crystal; space group; theory; volume [Å³/atom]; measured
Ag2GeHgS2Te2; No. 31; r²SCAN+rVV10; 27.0; -
CoO3Te; No. 62; hybrid DFT (HSE06); 12.1; -
orthorhombic Sb2Se3; Pnma; r²SCAN+rVV10; 27.8; volume = 27.09 Å³/atom (diffraction)
MnNi7As2; I4/mmm; DFT (r2SCAN); 12.4; -